DFT results

rhombohedral germanium monotelluride, neutral germanium vacancy defect, 32-atom supercell; PBE (remark: doubtful); computed max. energy gap near E_F: 0.756 eV; computed highest occupied to lowest unoccupied eigenvalue gap: 0.000 eV; vs experimental value: undoped GeTe (R3m): optical gap 0.8 eV (crystalline, approximate absorption edge, probably Burstein-shifted above the true gap)
cuprite (dicopper oxide), palladium atom occupying a copper lattice site, 1 in every 16 substituted; PBEsol; energy of substitution: 0.48 eV
YScAl2Ga2N6 (Pmm2); RPBE (remark: doubtful: it includes the strain energy of another functional's geometry); excess enthalpy over a mechanical mixture of Pmm2 YSc3Ga2N6 and Pmm2 YAl3Ga2N6: -0.387 meV/atom
Na2H (P-3m1), neutral sodium vacancy defect, 27-atom supercell; LDA; electronic DOS in a window of about ±0.4 eV centered on the Fermi energy: 0.172 states/eV per atom
diamond-cubic Ge (Fd-3m), As substituting for Ge, 1.85% As; GFN1-xTB (tight binding); computed highest occupied to lowest unoccupied eigenvalue gap: 0.000 eV
potassium bismuth disulfide (KBiS2) (R-3m), (11-20) surface, film 6.1 angstroms in thickness; r2SCAN+rVV10 (remark: doubtful: it includes the strain energy of another functional's geometry); surface energy per unit area: 0.70 J m-2
L10 AgPd (P4/mmm); PBEsol; electronic DOS in a window of about ±0.4 eV centered on the Fermi energy: 0.555 states/eV per atom; modulus of rigidity (Hill average): 48.39 GPa; E_Hill: 131.7 GPa; alloy formation energy referenced to the Fm-3m phases of silver and palladium: -32.42 meV/atom; Hill-averaged Poisson ratio: 0.361; longitudinal sound velocity v_l (polycrystalline): 4.399 km/s
In3AlP4 (I-42m); PBEsol; cell volume per atom: 24.0 A^3/atom
Cu (Fm-3m), (001) surface, 10.7 Å film; r2SCAN+rVV10; electron work function: 4.65 eV; vs experimental value: work function 4.6 eV (single crystal, (001) face)
Pb2Cd2Sn2TeSe5 (Cm); PET-OMat-S (machine-learned potential); B_0: 37 GPa
pyrite-type palladium diselenide, (110) surface, film 6.7 angstroms in thickness; optB88-vdW; electron work function: 5.16 eV; vs experimental value: PdSe2 (puckered pentagonal layered, Pbca): work function 4.88 eV (film, 20 layers, Kelvin probe force microscopy)
indium(III) nitride (InN) (F-43m), germanium atom occupying an indium lattice site, 1 in every 16 substituted; PBEsol; computed highest occupied to lowest unoccupied eigenvalue gap: 0.000 eV
cobalt metal (Co), (111)-cut slab, about 8 Å thick, with ruthenium in place of the outermost cobalt; PBE; electron work function: 5.18 eV
CoSi2 (I4/mmm), neutral Si vacancy, under -1.2% of biaxial strain in the (001) plane, 24-atom cell; PBE; average nearest-neighbor outward relaxation at the defect site: -0.018 Å; displacement d_max of the most displaced host atom: 0.047 Å
Ag3Ca3AsP2 (P-6); PBEsol; B_0: 75 GPa
nitratine (nitrate of soda), mercury atom occupying a sodium lattice site, 1 in every 8 substituted; RPBE; M_tot per cell: 1 Bohr magnetons; largest local magnetic moment (spin contribution): 0.341 Bohr magnetons
NiCo2Si6 (I4/mmm), (100) surface, film 5.7 angstroms in thickness; LDA; electronic DOS in a window of about ±0.2 eV centered on the Fermi energy: 0.489 states/eV per atom
NiAuO2 (P63/mmc); PBEsol; electronic DOS in a window of about ±0.4 eV centered on the Fermi energy: 0.540 states/eV per atom; spin polarisation near the Fermi level: 48.61 %; largest local magnetic moment (spin contribution): 0.626 Bohr magnetons
ZrSeF2 (P4/mmm), neutral Zr vacancy, 32-atom cell; PBEsol; average nearest-neighbor outward relaxation at the defect site: 0.391 Å; displacement d_max of the most displaced host atom: 1.159 Å
ZnHg4S5 (R3m); r2SCAN; E_form: -0.36 eV atom⁻¹
metallic lead (Pb), (001)-cut slab, about 7 Å thick, with bismuth in place of the outermost lead; revPBE; electronic DOS in a window of about ±0.2 eV centered on the Fermi energy: 0.638 states/eV per atom
NiBe4Si (F-43m), neutral beryllium-on-nickel antisite defect, 24-atom supercell; PBEsol; electronic DOS in a window of about ±0.4 eV centered on the Fermi energy: 0.236 states/eV per atom
Co2NiAl (I4/mmm), (100) surface, 7.1 Å film; MEAM (force field); surface energy per unit area: 2.18 J m-2
rock-salt SrS (Fm-3m); r2SCAN; cell volume per atom: 27.6 A^3/atom; vs experimental value: volume 27.14 Å³/atom (diffraction)